In the lab, MoB (I41/amd) shows a volume of 10.23 Å³/atom (diffraction). According to PET-MAD-S 1.6 (machine-learned potential), tetragonal MoB in I4_1/amd has an average volume per atom of 10.3 Å³ per atom.

According to DFT (PBEsol), rhombohedral K4SeTe in R-3m has an average volume per atom of 40.0 Å³ per atom.

According to r2SCAN meta-GGA, monoclinic ScGaO3 in Cm has an average volume per atom of 11.3 Å³ per atom.

At the DFT (PBE) level, cubic Sr6SnPbO2 in Fm-3m shows an average volume per atom of 28.0 Å³ per atom.

At the DFT (PBE) level, hexagonal Zr5TiO6 in P-6 shows an average volume per atom of 12.6 Å³ per atom.

According to DFT (PBEsol), tetragonal MgTaNbO6 in P-42_1m has an average volume per atom of 11.4 Å³ per atom.

According to PET-OMat-S (machine-learned potential), MgAl in R-3m has an average volume per atom of 19.4 Å³ per atom.

According to DFT (PBE), orthorhombic SnSiO4 in C222_1 has an average volume per atom of 17.5 Å³ per atom.

According to SevenNet-0 (machine-learned potential), YSc3AlN5 in Cm has an average volume per atom of 11.7 Å³ per atom.

In experiments on Ru (P63/mmc), the volume is 13.55 Å³/atom (diffraction). According to DFT (PBE), fcc Ru has an average volume per atom of 13.7 Å³ per atom.

When HfO2 (P21/c) is measured, the volume is 11.53 Å³/atom (diffraction). According to r2SCAN meta-GGA, tetragonal HfO2 in P4_2/nmc has an average volume per atom of 11.1 Å³ per atom.

At the rigid-ion Morse (force field) level, monoclinic TiSi2O6 in C2 shows an average volume per atom of 14.4 Å³ per atom.